First-principles data

Crystal  Space group  System  Functional  Remark  Result  experimental value
IrCuO4 (110) surface  I41md  6.6 Å film  HISS  doubtful  calculated bandgap energy 0.27 eV  -
manganese metagermanate  Cmcm  -  DFT (PBEsol)  not the ground state  maximum spin magnetic moment on a single atom 4.447 Bohr magnetons  MnGeO3 (orthopyroxene (enstatite type), Pbca): ordered moment 4.04 μB (for Mn, 4.2 K, second Mn sublattice, neutron diffraction)
UIrSi3  I4mm  -  PBEsol+D3(BJ)  -  calculated bandgap energy 0.00 eV  band gap 0 eV (a metal, no gap)
ordered GaP0.8As0.2 (100) surface  I-4m2  3.9 Å film  DFT (PBEsol)  -  surface energy per unit area 0.67 J/m2  -
HgZn4SeTe4  Cm  -  PET-MAD-S 1.6 (machine-learned potential)  -  mean atomic volume 28.5 Å3/atom  -
La4Zr3O12  R-3  neutral O vacancy (3-fold site), 38-atom cell, from the pure elements  DFT (PBEsol)  -  E_f 6.27 eV  -
Mg2Ru2Sn  -  (100) film, about 10 Å thick (on the ordered crystal's own axes), with Cd for the outermost Mg  DFT (PBEsol)  -  WF 4.20 eV  -
BaNi2Ge  R-3m  -  DFT (r2SCAN)  -  D(E) averaged from about 0.2 eV below to about 0.2 eV above EF 0.720 states/eV per atom; mean magnitude of the group velocity on the Fermi surface 4.109 10⁵ m/s  -
manganese gallate  I-4  Fe substitutional on Mn, 1 in 5  HISS  doubtful  calculated maximum bandgap in the neighbourhood of the Fermi energy 2.918 eV  -
La3RhAg2In3  P31m  Zn substitutional on In, 1 in 9  PET-OMAD-S (machine-learned potential)  -  substitution energy 0.57 eV  -
W2O3I4  C2/m  freestanding sheet, 1 layer  SCAN+rVV10  -  WF 4.87 eV  -
Ta2Mo4RuIr  Pmmm  -  PET-OMat-S (machine-learned potential)  -  isotropic shear modulus μ (Hill approximation) 100.0 GPa; isotropic Young's modulus in the Voigt–Reuss–Hill (VRH) scheme 264.1 GPa; maximum zone-centre phonon frequency ω_max of the modelled cell 267.0 cm^-1; νH 0.320; longitudinal sound speed in the polycrystalline material 5.309 km s⁻¹; isotropic aggregate VS 2.729 km s⁻¹  -
Zr8Si  I4/mmm  -  MACE-MPA-0 (machine-learned potential)  doubtful: it relaxed to a cell whose proportions differ from the given one's by over 8%  elastic stiffness c44 51.16 GPa; maximum zone-centre phonon frequency ω_max of the modelled cell 251.1 cm^-1; νH 0.376; longitudinal sound speed in the polycrystalline material 4.483 km s⁻¹; isotropic aggregate VS 2.002 km s⁻¹; Debye characteristic temperature from elastic data 241.0 K  -
ScGeTe  P4/nmm  (100) surface, 5.7 Å film  AM05  doubtful: it includes the strain energy of another functional's geometry  surface energy per unit area 1.12 J/m2  -
CuZnAs  P63mc  (11-20) surface, 8.2 Å film  DFT (r2SCAN)  -  average nearest-neighbor distance 2.344 Å; separation of the film's two opposite outermost atomic planes 6.460 Å; minimum atomic pair distance r_min 2.290 Å  -
Sc2Zn3Si  Fmmm  neutral Sc vacancy (next to 2 Sc, 4 Si and 8 Zn), 36-atom cell, from the pure elements  PET-OMat-S (machine-learned potential)  -  E_f 2.43 eV  -
MoRu3Ni2  Amm2  -  PET-OMat-S (machine-learned potential)  -  compression modulus 250 GPa  -
Sc3SbSe2  C2/c  -  MACE-MPA-0 (machine-learned potential)  -  isotropic shear modulus μ (Hill approximation) 41.27 GPa; isotropic Young's modulus in the Voigt–Reuss–Hill (VRH) scheme 102.8 GPa; νH 0.246; longitudinal sound speed in the polycrystalline material 4.861 km s⁻¹; isotropic aggregate VS 2.823 km s⁻¹; Debye characteristic temperature from elastic data 332.1 K  -
W4Mo3  R3m  -  EAM (force field)  -  lowest zone-center optical phonon frequency (negative if imaginary) 137.6 cm^-1  -
Nb5WC3  P3m1  neutral Nb-on-W antisite, 36-atom cell, from the pure elements  DFT (PBEsol)  -  E_f -0.67 eV  -
ordered Si0.5Ge0.4Sn0.1  Cm  -  LC-ωPBE  -  calculated maximum bandgap in the neighbourhood of the Fermi energy 4.738 eV; calculated electronic gap between occupied and empty levels 4.738 eV  -
MnIr2Ni6  P-1  -  PBEsol+DMFT  not the ground state  largest long-lived d-shell local moment in the paramagnetic state 3.264 Bohr magnetons; largest equal-time local magnetic moment of any d shell 3.491 Bohr magnetons  -
Ga6AlN7  R3m  Si substituting for N (site 1 of 7), 4.76% Si  optB86b-vdW  doubtful: the moment doesn't fit the electron count, so bands are partly filled on this k-mesh  total spin moment per cell 0.750 Bohr magnetons; maximum spin magnetic moment on a single atom 0.137 Bohr magnetons  -
CrNiN2  I-42d  (110) surface, 4.5 Å film  SevenNet-l3i5 (machine-learned potential)  -  surface energy per unit area 1.11 J/m2  -
BaAgInP2  C2/m  (001) surface, 9.1 Å film  hybrid DFT (HSE06)  -  surface energy per unit area 0.32 J/m2  -
Ti6Bi2N  P-3m1  -  PET-OMAD-S (machine-learned potential)  -  isotropic shear modulus μ (Hill approximation) 32.60 GPa; isotropic Young's modulus in the Voigt–Reuss–Hill (VRH) scheme 89.07 GPa; elastic stiffness c11 156.5 GPa; elastic stiffness c12 75.05 GPa; elastic stiffness c13 82.33 GPa; elastic stiffness c33 221.5 GPa  -
Co3Si2Ge2  Cm  -  DFT (r2SCAN)  -  ρ_calc 6.868 g/cm^3; average nearest-neighbor distance 2.324 Å; a-axis lattice constant 11.01 Å; b 3.623 Å; c 4.689 Å; lattice parameter β (conventional cell) 102.2 degrees  -
Cd5S2SeTe2  Cm  -  HISS+SOC  -  calculated Eg (direct) 1.495 eV  -
Mn2CoGe  F-43m  Re substitutional on Ge, 1 in 8  DFT (r2SCAN)  doubtful  a-axis lattice constant 5.890 Å; avg. dopant–NN distance (8 neighbors) 2.554 Å; change in average atomic volume -2.892 %  -
RhIn5  I4/mcm  Sn substitutional on In (10-fold site), 1 in 20  r²SCAN+rVV10  doubtful  D(E) averaged from about 0.4 eV below to about 0.4 eV above EF 0.372 states/eV per atom  -
Y2CBr2  R-3m  freestanding sheet, 1 layer  HSE06+D3  -  E_vac − E_VBM 6.20 eV  -
HfRuGe  Cc  -  vdW-DF-cx  -  D(E) averaged from about 0.4 eV below to about 0.4 eV above EF 0.385 states/eV per atom  -